DFT-HSE06 predicts that Al$_{2}$Ga$_{4}$Sb$_{5}$As (C222, orthorhombic) (remark: doubtful: the cell and its end members may not have kept one structure) has an enthalpy of mixing ΔH$_{mix}$ from the F222 end members Ga$_{2}$AlSb$_{3}$ and Ga$_{2}$AlAs$_{3}$ of 12.99 meV per atom.

DFT-r2SCAN gives Al$_{2}$GaIn$_{3}$N$_{6}$ (P3m1, trigonal) (ε$_{biax}$ = +1.2% in the (0001) plane) a calculated band gap of 0.89 eV.

DFT-r2SCAN predicts that bixbyite gallia (remark: without LO-TO splitting) has an ω$_{max}$(Γ) of 724 cm⁻¹. Experiment gives Ga2O3 (β, C2/m) a highest zone-centre phonon of 766.7 cm⁻¹ (298 K, Ag(10), highest Raman-active mode).

PBEsol+DMFT gives PdFe$_{2}$ (Fd$\bar{3}$m, cubic) a largest persistent d-electron local moment in the paramagnet of 2.021 μ_B and a largest instantaneous d-shell magnetic moment of 2.466 μ_B.

HLE17 predicts that 2H-WS2 (P63/mmc) (+3.6% shear strain between [0001] and [11-20]) has a calculated band gap of 1.21 eV. In experiments on WS2 (layered van der Waals crystal, P63/mmc), the band gap is 1.4 eV (300 K, ionic liquid-gated ambipolar transistor transfer curves).

PET-MAD-S 1.6 (machine-learned potential) gives ordered CsMg$_{0.5}$Cd$_{0.5}$Br$_{3}$ (Fm$\bar{3}$m, cubic) (remark: without LO-TO splitting) an ω$_{max}$(Γ) of 215 cm⁻¹.

r2SCAN+D3(BJ)-ATM predicts that AuNaRb$_{3}$ICl$_{2}$ (Pm, monoclinic) has a heat of formation of -1.59 eV atom⁻¹.

HSE06+D3(BJ) gives ZrS2 (R-3m) (at 1.5 GPa) a calculated band gap of 0.99 eV. As measured, ZrS2 (C6, P-3m1) at ambient pressure has a band gap of 1.68 eV (indirect).

MACE-MPA-0 (machine-learned potential) gives LaPdCo4 (Cmmm) a heat of formation of -0.17 eV atom⁻¹.

r2SCAN+D3(BJ)-ATM gives GeGaSbSe (P3m1, trigonal) a volume per atom of 27.5 A^3/atom.

DFT-HSE06 gives Al$_{3}$Ni$_{2}$Ti (P4/mmm, tetragonal) (remark: doubtful: it includes the strain energy of another functional's geometry) a heat of formation of -0.64 eV atom⁻¹.

DFT-r2SCAN predicts that Zn5SSe4 (R3m) (+2.4% biaxial strain in the (11-20) plane, other dimensions held) (remark: without LO-TO splitting) has an ω$_{max}$(Γ) of 297 cm⁻¹.

DFT-PBEsol predicts that ordered Ge$_{0.75}$Si$_{0.25}$ (P$\bar{3}$m1, trigonal) (remark: without LO-TO splitting) has an ω$_{max}$(Γ) of 464 cm⁻¹.

DFT-r2SCAN gives Na2AlGaS3Te (P1) a static k value of 8.1.

DFT-r2SCAN predicts that CaMgCd$_{2}$Se$_{4}$ (P2/m, monoclinic) has a directionally averaged hole effective mass (harmonic mean) of 0.483 m0.

WC predicts that Mg$_{6}$Ca$_{2}$SrN$_{6}$ (P$\bar{3}$1m, trigonal) has a heat of formation of -1.03 eV atom⁻¹.

DFT-PBEsol gives Tl$_{3}$Ag$_{3}$TeSe$_{5}$ (Cm, monoclinic) a heat of formation of -0.13 eV atom⁻¹.

MACE-MPA-0 (machine-learned potential) gives GaIr$_{2}$Zr (P4/mmm, tetragonal) (remark: without LO-TO splitting) an ω$_{max}$(Γ) of 206 cm⁻¹.

SG4 predicts that Zn3AgCu2 (P4/mmm) has a volume per atom of 13.3 A^3/atom.

DFT-PBEsol gives ordered Mg$_{0.2}$Hg$_{0.8}$Se$_{0.8}$Te$_{0.2}$ (I$\bar{4}$m2, tetragonal) a wavenumber of the lowest-lying optical phonon at the Brillouin zone centre (negative if imaginary) of 15.28 cm⁻¹.

vdW-DF2 gives YHTeSe (Pm, monoclinic) a m$_{e}$* of 1.18 m0.

WC predicts that InZnY$_{2}$ (P4/mmm, tetragonal) (ε_[001] = +1.2%, uniaxial) has an electronic density of states near the Fermi level (within about 0.2 eV) of 0.752 states/eV per atom and an average Fermi velocity of 3.167 10⁵ m/s.

optB86b-vdW gives monoclinic SSeTeZn3 (Cc, no. 9) (remark: doubtful: it includes the strain energy of another functional's geometry) an enthalpy of mixing ΔH$_{mix}$ from the Cc end members Zn$_{3}$SSe$_{2}$ and Zn$_{3}$STe$_{2}$ of 7.265 meV per atom.

DFT-HSE06 predicts that TaLuSe$_{4}$ (P2/c, monoclinic) has a volume per atom of 24.5 A^3/atom.